Simulation summary

According to HSE06@PBE, the (100) surface of CdZn2S3 (I-4m2) (7.9 Å film) has an ionization potential of 6.7 eV.

At the DFT (PBE) level, the (0001) surface of corundum-type Ti2O3 (R-3c) (6.9 Å film) shows a density of states within about 0.2 eV of the Fermi level of 1.224 states/eV per atom.

At the MACE-MPA-0 (machine-learned potential) level, MoW2O9 (Cmmm) shows an elastic Debye temperature of 554.7 K.

At the PBE+D3(BJ) level, Si replacing N (site 1 of 3) in Al4N3P (Pm, no. 6) (1 in every 12, with +1.5% equibiaxial strain parallel to (001) in the ordered crystal's frame) (remark: doubtful: the moment doesn't fit the electron count, so bands are partly filled on this k-mesh) shows a net spin moment of the cell of 0.601 μB and a largest spin moment on one atom of 0.152 μB.

At the PBE+D3(BJ) level, a neutral Al antisite on the Ga site in GaAlNAs (P3m1, no. 156) (36-atom supercell) (remark: doubtful) shows a density of states within about 0.4 eV of the Fermi level of 0.120 states/eV per atom.

According to DFT (LDA), intermetallic Al2CoCu (P4/mmm, no. 123) has a theoretical band gap of 0.0 eV.

At the PET-OMat-S (machine-learned potential) level, the hexagonal diamond Si(10-10) surface (16.6 Å film with H-terminated surfaces) shows a surface energy relative to the bulk and H2 molecules of 0.081 J/m².

At the DFT (PBE) level, the (11-20) face of LaYO3 (lanthanum yttrium oxide) (P3m1, no. 156) (7.6 Å slab) shows an electron affinity of 1.4 eV.

At the DFT (PBE) level, a (0001) thin film of intermetallic Mg3Au (~8 Å thick, outermost Mg replaced by Al) shows a density of states within about 0.2 eV of the Fermi level of 0.308 states/eV per atom.

According to DFT (r2SCAN), ordered Sn0.75Si0.25 (P-4m2, no. 115) has a volume of 31 Å³ per atom.

According to SevenNet-l3i5 (machine-learned potential), a neutral Fe vacancy defect in B2 CoFe (Pm-3m, no. 221) (32-atom cell, Co-rich growth conditions) has a formation energy of 1.5 eV.

According to DFT (PBEsol), the (101) surface of LiCuS (P42/mmc) (12.7 Å film) has a theoretical smallest direct gap of 0.889 eV.

According to PET-OMat-S (machine-learned potential), Sn3GeSi2N8 (Pm) has a formation energy of -0.2 eV per atom.

At the PET-OMAD-S (machine-learned potential) level, GeSi3C6 (Cm) shows a shear modulus (Hill average) of 126.4 GPa, a Young's modulus (Hill average) of 307.3 GPa and a Poisson's ratio (Hill average) of 0.215.

At the DFT (r2SCAN) level, Cl replacing O (site 2 of 6) in TiSiO4 (P2, no. 3) (substituted fraction x = 1/24) shows a net spin moment of the cell of 1 μB and a largest spin moment on one atom of 0.278 μB.

Experimentally, Ge2SSe (alloy, Pnma) has a band gap of 1.28 eV (optical absorption). According to HSE06@PBE, Ge2SSe (Pmn21) has a theoretical widest gap near the Fermi level of 1.295 eV and a theoretical gap between filled and empty levels of 1.295 eV.

According to DFT (PBEsol), Ag replacing Pt in NiAs-type PtSn (P6_3/mmc, no. 194) (with 25% silver) has a density of states within about 0.4 eV of the Fermi level of 0.412 states/eV per atom.

In experiments on bulk RbF (NaCl structure, Fm-3m), the band gap is 10.3 eV. According to AM05, the rock-salt RbF(0 0 1) surface (Fm-3m, no. 225) (8.6 Å slab) (remark: doubtful) has a theoretical smallest direct gap of 5.577 eV.

At the DFT (PBE) level, the (0 1 0) face of SrSnS3 (strontium tin sulfide) (Pnma, no. 62) (3.9 Å slab) (remark: doubtful: it includes the strain energy of another functional's geometry) shows a surface energy of 0.1 J/m².

At the DFT (PBEsol) level, W2MoSi6 (tungsten molybdenum silicide) (C222, no. 21) shows a volume of 13 Å³ per atom.

At the PET-OMAD-S+D3(BJ) (machine-learned potential) level, Bi3SbS6 (Cm, no. 8) (remark: doubtful: the cell and its end members may not have kept one structure) shows an energy of mixing from Sb2S3 and Bi2S3 in the C2/m structure of 8.879 meV/atom.

According to MACE-MPA-0 (machine-learned potential), a neutral Se vacancy defect (site 1 of 4) in ordered CdSe0.8Te0.2 (Cm, no. 8) (relative to the pure elements, supercell of 30 atoms) has a formation energy of 2.7 eV.

Measurements on InSe (P-6m2) find an optical gap of 1.9 eV (film, 2 layers, 300 K, photoluminescence). At the hybrid DFT (HSE06) level, a two-dimensional (2D) nanosheet of epsilon-InSe (3 ML) shows a theoretical smallest direct gap of 1.535 eV.

According to DFT (PBE), a (100) thin film of ordered Zr0.5Ti0.5Si (thickness t ≈ 8 Å (ordered-cell indices), Ni substitution at the outermost Ti sites) has a work function of 4.1 eV.